Calculated properties

We ran r2SCAN on Sc2Hf5NbN8 [I4/mmm] and found that its density is 10.81 g/cm³, its cohesive energy is 7.20 eV/atom and its states at Fermi level is 0.301 per eV per atom.
We ran r2SCAN on zinc-blende InN and found that its volume is 15.6 Å³/atom. As measured, InN (P63mc) has a volume of 15.39 Å³/atom (diffraction).